DFT results

| Crystal | Space group | Case | Functional | Remark | Result | measured |
|---|---|---|---|---|---|---|
| RuTe2 | Pa-3 | (001) surface, 6.5 Å film | GGA-PBE | - | surface energy 0.77 J/m² | - |
| SrCaGe | Pnma | - | GGA-PBE | - | theoretical smallest direct gap 0.480 eV | - |
| Sb₂S₃ | C2/m | - | PBE+D3(BJ) | - | volume 23.8 Å³ per atom | Sb2S3 (Pnma): volume 24.22 Å³/atom (128 K, diffraction) |
| Sc₂InAlN₄ (112̄0) surface | R3̄m | 6.3 Å thin film | LDA | doubtful: it includes the strain energy of another functional's geometry | surface energy 2.52 J/m² | - |